Computed values

HSE06 hybrid DFT gives Ag8In3Sn (R3m) (+2% uniaxial strain along [0001]) a theoretical band gap of 0.00 eV.

AM05 predicts that Ba1 H1 Sb1 (P1) (-1.5% biaxial strain in the (010) plane) has a theoretical band gap of 0.28 eV.

r2SCAN+SOC predicts that C8H32B6CrO2 (P21/c) (at 6 GPa) (remark: not the ground state; doubtful: the run may have ended in a false, metastable or unconverged electronic or spin state) has a theoretical band gap of 1.70 eV.

HSE03+SOC gives BeCu3O4 (P-43m) a theoretical band gap of 0.00 eV.

HSE06 hybrid DFT gives CeAs5 (P21/m) (at 3 GPa) a theoretical band gap of 0.00 eV.

GGA-PBEsol predicts that Ge2N2O (Cmc21) has a theoretical band gap of 2.80 eV.

r2SCAN meta-GGA gives Al2 As8 Bi1 In8 Sb1 (Pm) a theoretical band gap of 0.00 eV.

DFT-LDA gives In2 Pd1 Y6 (P-62m) a theoretical band gap of 0.00 eV.

HSE12s predicts that AsSb (P63/mmc) has a theoretical band gap of 0.00 eV. Experiment gives AsSb (R3m) a band gap of 0 eV (metallic, no gap).

HISS gives Al6 Co3 Ni1 (Amm2) a theoretical band gap of 0.00 eV.

GGA-PBEsol gives Au2 Co1 Ge1 S4 (Pmn21) (spins alternating (001) planes) a theoretical band gap of 0.00 eV.

HSE06 hybrid DFT gives CsLaPb2O6 (P4/mmm) a theoretical band gap of 0.00 eV.

r2SCAN0 gives CuAu-ordered copper indium sulfide (+0.5% uniaxial strain along [110]) a theoretical band gap of 2.11 eV. Measurements on unstrained CuInS2 (chalcopyrite, I-42d) find a band gap of 1.5 eV (298 K).

HSE06 hybrid DFT gives Sr2SnO4 (I4/mmm) (at 15 GPa) a theoretical band gap of 5.44 eV. As measured, Sr2SnO4 (Cmce) at ambient pressure has an optical gap of 4.6 eV (roughly, at an unstated temperature, by optical absorption).

evGW0@r2SCAN predicts that 2H-zinc(II) selenide (-1.5% uniaxial strain along [1-100]) has a theoretical band gap of 2.70 eV. In the lab, unstrained ZnSe (wurtzite, P63mc) shows a band gap of 2.8 eV (0 K, direct).

HSE06+D3(BJ) gives As2 B2 N1 Sb1 (Imm2) (at 1 GPa) a theoretical band gap of 0.00 eV.

HSE06 hybrid DFT gives Co4 Pd3 Pt2 (C2/m) (on the lattice of Co4Pd3Ni2) a theoretical band gap of 0.00 eV.

HSE06+D3 predicts that C4H10N2O4 (P212121) (-0.5% biaxial strain in the (001) plane) has a theoretical band gap of 6.62 eV. When unstrained C4H10N2O4 (P212121) is measured, the optical gap is 5.1 eV (single crystal, UV-vis absorbance and diffuse reflectance edge).

SG4 gives Ge2 Ni3 Ru1 Si2 (Amm2) a theoretical band gap of 0.00 eV.

DFT-LDA gives Al1 As1 Ga3 Sb3 (R3m) a theoretical band gap of 0.00 eV.

GGA-PBEsol predicts that Al1 Nb3 Ru6 Ti2 (Immm) has a theoretical band gap of 0.00 eV.

HSE06 hybrid DFT predicts that triclinic CaGe2O5 has a theoretical band gap of 4.64 eV.

HSE06 hybrid DFT predicts that Au4 Br8 Li3 Na1 (R-3m) has a theoretical band gap of 3.98 eV.

revTPSS predicts that Fe2 Ru1 Ti1 (P4/mmm) (on the lattice of VRuFe2) has a theoretical band gap of 0.00 eV.